Mo6CaSe2S6 [R-3] was studied in DFT-r2SCAN, where its heat of formation equals -0.95 eV per atom.

ordered K0.5Na0.5VN2 [I-4] was studied in r2SCAN+rVV10, where its heat of formation equals -0.92 eV per atom.

Within DFT-r2SCAN, Tl7CdCs2 [P4_2/mcm] is found to have a heat of formation of -0.10 eV per atom.

Within DFT-r2SCAN, parkerite-type Bi2Rh3Se2 is found to have a heat of formation of -0.37 eV per atom.

Within DFT-PBE, Cu3Au-type Ir3Hf is found to have a heat of formation of -0.77 eV per atom.

Within r2SCAN+D4, HgBrCl [Pnma] is found to have a heat of formation of -0.69 eV per atom.

Within DFT-PBE, Zn2AuPt [I4/mmm] is found to have a heat of formation of -0.36 eV per atom.

Within r2SCAN+rVV10, TaCs2I7 [Fm-3m] is found to have a heat of formation of -0.87 eV per atom.

Within DFT-PBE, Fe2Se3 [Pmmn] is found to have a heat of formation of -0.22 eV per atom.

CrAgSe2 [P6_3mc] was studied in BEEF-vdW, where its heat of formation equals -0.39 eV per atom.

Within r2SCAN+rVV10, Ge2Te [P-3m1] is found to have a heat of formation of 0.04 eV per atom.

Fe2K3Te4F [Imm2] was studied in r2SCAN+rVV10, where its heat of formation equals -0.99 eV per atom.

PN2H [P2_12_12_1] was studied in DFT-r2SCAN, where its heat of formation equals -0.48 eV per atom.

Within DFT-r2SCAN, Pt2Hf6As [P-62m] is found to have a heat of formation of -0.77 eV per atom.

LiGaS2 [Pna21] was studied in DFT-HSE06, where its heat of formation equals -1.16 eV per atom.

orthorhombic perovskite CrLaO3 was studied in DFT-PBE, where its heat of formation equals -2.77 eV per atom. In experiments on it, the formation enthalpy is -1536 kJ/mol (298.15 K, from solid-state cell emf measured at 875-1175 K).